Simulation summary

compound; space group; case; theory; remark; result; experiment
gas-phase reaction B(NEtMe)3 + HF → BF(NEtMe)2 + HNEtMe; -; -; ωB97M(2)//PBE0-D3(BJ); "not checked against measurements; the barrier from the reactants' complex may be much higher"; activation enthalpy at 298 K (one step, from separated reactants) 43.3 kJ/mol; -
β-Si3N4; P6_3/m; Re-on-Si substitution (ReSi), N↑ − N↓ equivalent to 0 μB at q = -3 and 1 μB at q = -4; r2SCAN meta-GGA; "one charge is never the lowest (negative U); an unsure charge correction; such values missed their lab check"; emission width at 0 K (hole capture at charge -4) 0.47 eV; -
step from cyclo[CH2CHCHCHCHCHCHCH]* and O* (initial state) to cyclo[CCHCH2CHCHCHCHCH]* and OH* (final state) on the Cu(111) facet; -; -; rev-vdW-DF2; not checked against measurements; reaction energy (each species adsorbed separately) 0.26 eV; -
WOCl on tetragonal WSi2(112) with Si termination; -; -; r2SCAN+rVV10//rev-vdW-DF2; the same calculation in rev-vdW-DF2 missed its lab check on binding energies; "harmonic free energy of adsorption at 10 Pa (200 °C) -4.79 eV; harmonic free energy of adsorption at 10 Pa (300 °C) -4.49 eV; harmonic free energy of adsorption at 10 Pa (400 °C) -4.19 eV"; -
polar o-phase (Pca21) HfO2 (011) film with 8 layers of metal ions and vacuum on both sides; -; polar axis along c, 4 H2O adsorbed on each surface and 1 H⁺ transferred from the positive to the negative surface per 37 Å² cell; r2SCAN+rVV10; not checked against measurements; spacing between cation layers 7 and 8 (counted from the polarization's positive face) 1.719 Å; -
CH3C/Ru(10-11); -; cell cross-section 0.93 nm^2; optB88-vdW//rev-vdW-DF2; -; "mean formation energy per adsorbate (1.1 per nm², against CH4(g) and H2(g)) 0.52 eV; mean formation energy per adsorbate (3.2 per nm², against CH4(g) and H2(g)) 0.57 eV; mean formation energy per adsorbate (4.3 per nm², against CH4(g) and H2(g)) 0.65 eV; mean formation energy per adsorbate (5.4 per nm², against CH4(g) and H2(g)) 0.72 eV; mean formation energy per adsorbate (6.5 per nm², against CH4(g) and H2(g)) 0.77 eV; mean formation energy per adsorbate (7.6 per nm², against CH4(g) and H2(g)) 0.83 eV"; -
amorphous SiO2 with 4.1 OH/nm²; -; "reaction C2H2N3* + H* → triazole at a full inhibitor layer of 1,2,4-triazole (bound by triazole + OH* → C2H2N3* + H2O; 3.4 per nm²), simulation cell cross-section 1.45 nm²"; rev-vdW-DF2//r2SCAN+rVV10; "r2SCAN+rVV10 missed its lab check on layers' densities and losses; one patch of a glass that a learned potential made; the slab has a lower form"; reaction energy (to the separated products) 1.86 eV; -
the CsCl-type RhAl(110) / about 10 Å of melt-quenched TaN / CsCl-type RhAl(110) junction; -; mean of 3 small samples, listed from the bottom up, close-packed rows parallel; r2SCAN + Landauer transport; "this method missed its lab check on sharp joins of pure metals; a learned potential made the glass"; specific resistance 10.7 fΩ m²; -
MoAl3; C2/m; -; rev-vdW-DF2; -; volume 15.2 Å³/atom; MoAl3 (Cm): volume 15.11 Å³/atom (diffraction)
gaseous CaS; -; name: calcium monosulfide; ωB97M-V//ωB97X-D3(BJ); -; "S 3p share of the orbital emptied by vertical ionization 93 %; share of the orbital emptied by vertical ionization that lies outside the free atoms' occupied shells 7 %; root-mean-square radius of the orbital emptied by vertical ionization 1.5 Å"; -
gas-phase EI fragmentation C6F14 + e⁻ → [CF3CF2CF2CF2CF2CF2]⁺ + F + 2e⁻; -; parent molecule: perfluorohexane; B2GP-PLYP-D3(BJ)//ωB97X-D3(BJ); this method's mean absolute error is over its lab check's limit; thermochemical threshold energy at 0 K 14.14 eV; -
a-Ga-Zn-O (Ga:Zn = 2:1) containing an O_i defect; -; at a site where it rests at charge 0 as a peroxide ion, with O bonded to Zn at 1.94 Å, Ga at 2.20 Å, and O bonded to Ga at 1.90 Å, Zn at 2.00 Å; r2SCAN meta-GGA; "a learned potential made the glass; not checked against measurements, and a related check on crystals missed; one site in one model"; transition level above valence band (0/-2) 0.98 eV; -